Calculated properties

Calculations on FeTaO4 (iron tantalum oxide) (Pnc2, orthorhombic) with r²SCAN+U yield an electron effective mass mn* (density of states) of 18 mₑ, a NC (300 K) of 1.8e+21 cm⁻³, an energy of the next same-spin conduction band above the lowest conduction band of 0.00 eV, a valence-band hole effective mass of 2.0 mₑ, a valence-band density-of-states effective mass of 3.5 mₑ and an effective density of states in the valence band at room temperature of 1.6e+20 cm⁻³.
Calculations on K2PbUBr8 (potassium lead uranium bromide) (P2/m, monoclinic) with r²SCAN+U yield an electron effective mass mn* (density of states) of 13 mₑ, a NC (300 K) of 1.1e+21 cm⁻³, an energy of the next same-spin conduction band above the lowest conduction band of 0.41 eV, an energy separation to the opposite-spin conduction band minimum of 1.11 eV, a valence-band hole effective mass of 1.4 mₑ and a valence-band density-of-states effective mass of 1.5 mₑ.
With r²SCAN, we obtain for Pr3WO6(BO3) (P63) an electron effective mass mn* (density of states) of 3.5 mₑ, a NC (300 K) of 1.7e+20 cm⁻³, an energy offset of the second conduction band from the first of 0.14 eV, a valence-band hole effective mass of 5.3 mₑ, a valence-band density-of-states effective mass of 12 mₑ and an effective density of states in the valence band at room temperature of 1e+21 cm⁻³.
Calculations on delafossite CuAlO2 (R-3m, rhombohedral) with r²SCAN yield an electron effective mass mn* (density of states) of 0.87 mₑ, a NC (300 K) of 2e+19 cm⁻³, an energy offset of the second conduction band from the first of 4.42 eV, a valence-band hole effective mass of 2.4 mₑ, a valence-band density-of-states effective mass of 18 mₑ and an effective density of states in the valence band at room temperature of 1.8e+21 cm⁻³. Experimentally, CuAlO2 (R-3m) has a hole mass of 0.6 m_e (delafossite 3R, single crystal, in the basal plane, 300 K, ARPES).
Calculations on C13H10ClNO2 (P-1, triclinic) with r²SCAN+rVV10 yield an electron effective mass mn* (density of states) of 4.9 mₑ, a NC (300 K) of 2.7e+20 cm⁻³, an energy offset of the second conduction band from the first of 0.02 eV, a valence-band hole effective mass of 4.5 mₑ, a valence-band density-of-states effective mass of 5.5 mₑ and an effective density of states in the valence band at room temperature of 3.2e+20 cm⁻³.
With r²SCAN+rVV10, we obtain for ordered Ba0.8Ca0.2S (R-3m, rhombohedral) an electron effective mass mn* (density of states) of 1.1 mₑ, a NC (300 K) of 2.9e+19 cm⁻³, an energy offset of the second conduction band from the first of 0.48 eV, a valence-band hole effective mass of 1.6 mₑ, a valence-band density-of-states effective mass of 1.6 mₑ and an effective density of states in the valence band at room temperature of 5.2e+19 cm⁻³.
With r²SCAN+rVV10, we obtain for C17H16N2O (P1) an electron effective mass mn* (density of states) of 3.3 mₑ, a NC (300 K) of 1.5e+20 cm⁻³, an energy offset of the second conduction band from the first of 0.08 eV, a valence-band hole effective mass of 5.0 mₑ, a valence-band density-of-states effective mass of 6.5 mₑ and an effective density of states in the valence band at room temperature of 4.2e+20 cm⁻³.
Calculations on K3PaNp2O9 (P-3m1) with r²SCAN yield an electron effective mass mn* (density of states) of 15 mₑ, a NC (300 K) of 1.5e+21 cm⁻³, an energy of the next same-spin conduction band above the lowest conduction band of 0.00 eV, a valence-band hole effective mass of 7.4 mₑ, a valence-band density-of-states effective mass of 6.6 mₑ and an effective density of states in the valence band at room temperature of 4.3e+20 cm⁻³.
Calculations on BaPr2PtO5 (barium praseodymium platinum oxide) (P4/mbm, tetragonal) with r²SCAN yield an electron effective mass mn* (density of states) of 1.1 mₑ, a NC (300 K) of 3.1e+19 cm⁻³, an energy offset of the second conduction band from the first of 0.00 eV, a valence-band hole effective mass of 2.6 mₑ, a valence-band density-of-states effective mass of 3.4 mₑ and an effective density of states in the valence band at room temperature of 1.6e+20 cm⁻³.
Calculations on ordered Rb0.5K1.5AgSb (Pm, monoclinic) with r²SCAN+rVV10 yield an electron effective mass mn* (density of states) of 0.49 mₑ, a NC (300 K) of 8.7e+18 cm⁻³, an energy offset of the second conduction band from the first of 0.30 eV, a valence-band hole effective mass of 2.4 mₑ, a valence-band density-of-states effective mass of 2.6 mₑ and an effective density of states in the valence band at room temperature of 1e+20 cm⁻³.
Calculations on γ-Na2B4O7 (P-1) with r²SCAN yield an electron effective mass mn* (density of states) of 0.62 mₑ, a NC (300 K) of 1.2e+19 cm⁻³, an energy offset of the second conduction band from the first of 0.51 eV, a valence-band hole effective mass of 20 mₑ, a valence-band density-of-states effective mass of 11 mₑ and an effective density of states in the valence band at room temperature of 9.2e+20 cm⁻³.
Calculations on MgSO4 (Cmcm, orthorhombic) with r²SCAN yield an electron effective mass mn* (density of states) of 0.50 mₑ, a NC (300 K) of 8.9e+18 cm⁻³, an energy offset of the second conduction band from the first of 1.84 eV, a valence-band hole effective mass of 2.3 mₑ, a valence-band density-of-states effective mass of 2.9 mₑ and an effective density of states in the valence band at room temperature of 1.3e+20 cm⁻³.